Computed values

According to PBE+D3, InAlAsSb [R3m] (on the lattice of GaAlAsSb) has a density of states within about 0.2 eV of the Fermi level of 0.046 states/eV per atom.
At the DFT (PBEsol) level, Ga2InN3 [I4/mmm] (remark: without LO-TO splitting) shows a top optical phonon of 634 cm-1.
According to DFT (PBEsol), Co2Pt3Si10 [I4/mmm] has a density of states within about 0.4 eV of the Fermi level of 0.193 states/eV per atom.
According to DFT-LDA, ordered Hf0.5Ti0.5N [P4/mmm] has a bulk modulus of 308 GPa.
According to PBE+D3(BJ), BiSbTe3 [R3m] (remark: doubtful: the gap is so narrow that the bands may be crossed or inverted) has a calculated band gap of 0.08 eV.
According to r2SCAN+rVV10, Pb4S2SeTe [Pm] (+0.75% biaxial strain in the (100) plane) has a hole mass (harmonic mean over directions) of 0.235 m_e, an energy relative to the unstrained cell of 0.649 meV/atom and a mean in-plane stress, positive in tension of 0.478 GPa.
According to MACE-MPA-0 (machine-learned potential), Rb2InGaSe4 [I-42m] has a bulk modulus of 18 GPa.
At the PET-OMat-S (machine-learned potential) level, N2RuTa [P-6m2] shows a volume of 10.7 Å³/atom.
According to DFT (PBE), MnMo3P4 [P-6m2] (at 5 GPa) has a density of states within about 0.2 eV of the Fermi level of 0.480 states/eV per atom, a spin polarisation near the Fermi level of -2.99 % and a largest spin moment on one atom of 0.502 μB.
According to PBE+U, F3KMnO [Pbam] has an energy of formation of -2.45 eV/atom.
According to DFT (PBEsol), tetragonal BaO3Ti [P4mm] (at 2 GPa) has a change in volume of -1.484 %.
At the r2SCAN+rVV10 level, GaS [R-3m] (+2.4% biaxial strain in the (0001) plane) shows an energy relative to the unstrained cell of 10.79 meV/atom and a mean in-plane stress, positive in tension of 3.191 GPa.
At the DFT (PBEsol) level, ordered Sn0.5Ge0.5 [P3m1] (+2% biaxial strain in the (0001) plane, other dimensions held) shows an energy relative to the unstrained cell of 7.909 meV/atom and a mean in-plane stress, positive in tension of 2.239 GPa.
At the DFT (r2SCAN) level, F14Fe3Sr4 [P-62m] shows a net moment of 0.57 μB/atom.
At the rigid-ion Morse (force field) level, rutile GeO2 [P42/mnm] shows a bulk modulus of 281 GPa. Measurements on it find a bulk modulus of 259 GPa (single crystal, ultrasonics).
At the DFT-LDA level, Mg3ZnS4 [P4/mmm] shows a lowest optical phonon at the zone centre (negative if imaginary) of 32.14 cm⁻¹, a mean electronic relative permittivity of 6.628 and a long-wavelength refractive index (mean over directions) of 2.575.
At the DFT (PBE) level, ordered Hf0.5Ti0.5O2 [P-4m2] (at 6 GPa) (remark: doubtful) shows a mean electron mass of 1.08 m_e.
At the PET-OMat-S+D3(BJ) (machine-learned potential) level, Pb3HgSe4 [Pm] (remark: without LO-TO splitting) shows a top optical phonon of 160 cm-1.
At the DFT (PBE) level, Ag2CuSn [Pmn21] (at 4 GPa) shows a volume of 17.3 Å³/atom.
According to GFN1-xTB (tight binding), marshite (CuI) has a hole mass (harmonic mean over directions) of 0.826 m_e, a shear modulus (Hill average) of 16.98 GPa, a Young's modulus (Hill average) of 46.03 GPa, an elastic constant C11 of 66.46 GPa and an elastic constant C12 of 46.50 GPa. Measurements on it find a hole mass of 1.4 m_e (from emission band temperature shift, exciton-electron collision emission), a C11 of 45.1 GPa (sphalerite) and a C12 of 30.7 GPa (sphalerite).
According to DFT (PBE), a sheet of NbS2 has an energy of formation of -1.05 eV/atom.
At the hybrid DFT (HSE06) level, O9Pb3SnTi2 [P-3m1] shows a calculated smallest direct gap of 3.871 eV.
At the PET-OMAD-S+D3(BJ) (machine-learned potential) level, Al2TeSe [R3m] (remark: without LO-TO splitting) shows a top optical phonon of 440 cm-1.
At the MACE-MPA-0 (machine-learned potential) level, KAs2 [Fd-3m] shows an energy of formation of -0.15 eV/atom. When KAs2 (phase not stated) is measured, the formation enthalpy is -127.2 kJ/mol (298 K).